Simulation summary

As measured, La2O3 (P-3m1) has a density of 6.51 g/cm³ (approximate) and a cohesive energy of 6.98 eV per atom (atomization enthalpy at 298 K, from measured heats, thermochemical cycle). Within DFT-r2SCAN, hexagonal La2O3 in P-3m1 is found to have a density ρ of 6.58 g/cc and a cohesive energy per atom of 6.96 eV/atom.
Sn<sub>3</sub>Pd<sub>5</sub>Ba<sub>2</sub>(121) surface in Ibam, orthorhombic was studied in DFT-r2SCAN, where its workfunction equals 2.7 eV.
WCu<sub>7</sub>Lu<sub>24</sub>O<sub>48</sub> in P1, triclinic was studied in r2SCAN+U, where its ΔH<sub>f</sub> equals -3.1 eV/atom.
wurtzite magnesium telluride was studied in DFT-r2SCAN (remark: another defect is cheaper), where its minimum site-exchange energy of two unlike atoms equals 7.74 eV.
Within r2SCAN, from the Fermi surface, L21 GaMnNi<sub>2</sub> is found to have a ⟨ω<sub>p</sub>⟩ of 6.73 eV.
Experiment gives ZnTa2O6 (Pbcn) a volume of 11.32 Å³/atom (diffraction). ZnTa2O6 in Pbcn was studied in DFT-r2SCAN, where its atomic volume equals 11 Å^3/atom.
orthorhombic ZnSnN2 in Pna21 was studied in DFT-HSE06, where its calculated bandgap energy equals 1.3 eV.
Within DFT-HSE06, GeSi<sub>2</sub>H in P-3m1, trigonal is found to have a ΔH<sub>f</sub> of 0.0 eV/atom.
TcBi<sub>17</sub>Y<sub>6</sub>O<sub>36</sub> in P1, triclinic was studied in DFT-r2SCAN (remark: the magnetic order is undecided), where its maximum local moment m<sub>max</sub> equals 2.18 Bohr magnetons, its μ<sub>0M</sub> equals 0.05 T and its E(lowest non-FM order) − E(FM) equals 0.0 meV per magnetic atom.
kononovite (NaMgSO<sub>4</sub>F) was studied in a hybrid's calculation of manganese's light (HSE06 ΔSCF on r2SCAN+U's structure, scaled to measurement), where its Mn²⁺ photoluminescence (PL) energy equals 1.963 eV.
cesium metazirconate (Cs<sub>2</sub>ZrO<sub>3</sub>) in Cmcm, orthorhombic was studied in an optimally tuned hybrid with spin-orbit coupling, where its calculated bandgap energy equals 6.3 eV.
YPS in Pnma was studied in DFT-r2SCAN, where its density ρ equals 4.20 g/cc, its E<sub>hull</sub> (compound itself excluded from the hull) equals -41 meV per atom and its cohesive energy per atom equals 5.29 eV/atom.